Simulation summary

Formula & Space group & Functional & Volume per atom [Å³ per atom] & measured \\
\hline
α-BiB3O6 & C2 & DFT-PBEsol & 12 & volume 11.13 Å³/atom (diffraction) \\